Simulation summary

MACE-MPA-0 (machine-learned potential) predicts that Mn2Sc (P63/mmc, No. 194) has a cell volume per atom of 14.1 Å3/atom.
MACE-MPA-0 (machine-learned potential) predicts that Al2YLaO6 (R32, No. 155) (under biaxial strain of -3% in the (10-10) plane, other dimensions fixed) (remark: doubtful: the cells may differ in a second way, such as a distortion that only some of them made, so their differences needn't come from the stated change) has an elastic strain energy of 29.98 meV/atom.
HSE gives sodium manganese(III) oxide (P-1, No. 2) a calculated bandgap of 3.89 eV.
PW91 predicts that cubic perovskite barium zirconium oxide (under uniaxial strain of +1.6% in the [111] direction, other dimensions fixed) has a calculated Eg (direct) of 3.345 eV. When unstrained BaZrO3 (cubic perovskite, Pm-3m) is measured, the smallest direct gap is 4.86 eV (UV-visible transmittance).
B3PW91 gives wurtzite lithium bromide (under uniaxial strain of -4.5% in the [1-100] direction, other dimensions fixed) a calculated bandgap of 6.71 eV. Experimentally, unstrained LiBr (NaCl structure, Fm-3m) has a band gap of 7.6 eV.
GGA-PBE predicts that Mg2BaP2 (P-3m1, No. 164) has a ΔEf of -0.96 eV/atom.
HSE06@PBE gives SiCO4 (Cmmm) (at 20 GPa) a calculated bandgap of 4.17 eV.
SCAN predicts that ruthenarsenite (ruthenium monoarsenide) (under uniaxial strain of -2% in the [001] direction) has a DOS near EF (about ±0.2 eV) of 0.739 states/eV per atom.
TPSS gives Li6O2ClBr (P4/mmm, No. 123) (+1% biaxial strain parallel to (001)) (remark: doubtful) a harmonic mean of the directional hole effective masses of 1.181 m0.
PBE0 gives wurtzite GaN (P63mc) a calculated Eg (direct) of 3.946 eV. In the lab, it shows a band gap of 3.4 eV (2H).
rev-vdW-DF2 gives GaB7N4Sb4 (Pmm2, No. 25) a density of 4.254 g/cm³, an average distance from each atom to its closest neighbor of 1.670 Å, an a of 6.412 Å, a unit-cell edge length b of 7.068 Å, a lattice constant c of 5.930 Å and a mean bond length between the Sb site and its 3 nearest neighbours of 2.387 Å.
MACE-MPA-0 (machine-learned potential) gives orthorhombic InS (Pnnm) a G_Hill of 16.13 GPa, a polycrystalline Young's modulus (Hill) of 41.00 GPa, a νH of 0.271, a polycrystalline longitudinal sound velocity of 3.238 km/s, a polycrystalline shear wave velocity of 1.816 km/s and a θD from the mean sound velocity of 206.0 K.
Stillinger-Weber (force field) gives ZnHgSe2 (R3m, No. 160) a compression modulus of 59 GPa.
LDA gives cubic lanthanum aluminium oxide (Pm-3m, No. 221) (under uniaxial strain of -4.5% in the [111] direction, other dimensions fixed) (remark: without LO-TO splitting) a highest-frequency Γ mode without LO–TO splitting of 775 cm-1.
r²SCAN+rVV10 predicts that NaCl-type molybdenum mononitride has a cell volume per atom of 10.1 Å3/atom. In the lab, MoN (P63mc) shows a volume of 10.01 Å³/atom (diffraction).
rev-vdW-DF2 predicts that WNbS3Se (P3m1, No. 156) (+3% biaxial strain parallel to (0001)) has a DOS near EF (about ±0.2 eV) of 0.493 states/eV per atom, an elastic strain energy of 24.65 meV/atom and an average of the two in-plane principal stresses (tension taken as positive) of 6.678 GPa.
GGA-PBE gives In2Ru3Mn3C2 (P4mm, No. 99) (sheared by +3.6% between the [001] and [110] axes) a DOS near EF (about ±0.2 eV) of 0.565 states/eV per atom, a spin polarization near EF of -23.59 % and a maximum local spin moment of 2.986 μB.
bond-order (force field) predicts that CdZnTe2 (R3m, No. 160) has a cell volume per atom of 30.7 Å3/atom.
GGA-PBEsol gives a 2D sheet of MoWS4 (both in-plane lattice constants changed by +1.5%) an electron affinity of 4.23 eV.
PET-OMAD-S (machine-learned potential) predicts that monoclinic rubidium tantalate (C2/m, No. 12) (under uniaxial strain of +3.6% in the [010] direction) has a cell volume per atom of 16.8 Å3/atom. In the lab, unstrained RbTaO3 (C2/m) shows a volume of 16.53 Å³/atom (diffraction).
GGA-PBEsol predicts that Al4Ni3Pt (Cmmm, No. 65) has an a of 5.860 Å, a unit-cell edge length b of 11.65 Å, a lattice constant c of 2.903 Å, a density of 8.027 g/cm³, an average distance from each atom to its closest neighbor of 2.504 Å and a shortest Al–neighbor distance in the first coordination shell of 2.485 Å.
HSE06@PBE gives BaCaSn2O6 (P4/mmm) a calculated bandgap of 2.99 eV.
PBE+D3 predicts that Al2NP (P3m1, No. 156) (15 GPa) has a calculated bandgap of 0.00 eV.
PET-OMat-S (machine-learned potential) predicts that CoPtGeSi (P21, No. 4) has a minimum optical phonon frequency ω_min at the Γ point (imaginary modes negative) of 67.28 cm-1.
MACE-MPA-0 (machine-learned potential) predicts that ThPt2 (Fd-3m) has a G_Hill of 39.98 GPa, a polycrystalline Young's modulus (Hill) of 111.4 GPa, a single-crystal elastic constant C11 of 208.6 GPa, a single-crystal elastic constant C12 of 154.7 GPa, a single-crystal elastic constant C44 of 52.05 GPa and a νH of 0.393.
MACE-MPA-0 (machine-learned potential) gives titanium orthosilicate (Cc, No. 9) a cell volume per atom of 19.4 Å3/atom.
r²SCAN gives 3R-AgScO2 a cell volume per atom of 13.9 Å3/atom.
MACE-MPA-0 (machine-learned potential) gives Zr2Ag (I4/mmm, No. 139) a cell volume per atom of 21.5 Å3/atom. In experiments on it, the volume is 21.08 Å³/atom (diffraction).
r²SCAN gives PbTiBa2O6 (Amm2, No. 38) (-0.75% biaxial strain parallel to (001)) a longest Ti bond length in the first coordination shell of 1.920 Å and a strain component in the direction normal to (001) of 0.533 %.
GGA-PBE predicts that 2H-copper scandium oxide (P63/mmc, No. 194) has a compression modulus of 136 GPa.
GGA-PBE predicts that Ti2Ag5F13 (C2/m, No. 12) (under biaxial strain of +1.5% in the (001) plane, other dimensions fixed) (remark: doubtful) has a harmonic mean of the directional hole effective masses of 5.188 m0.
GGA-PBEsol gives Sc3AlO6 (R3, No. 146) (remark: doubtful: it includes the strain energy of another functional's geometry) a ΔEf of -3.45 eV/atom.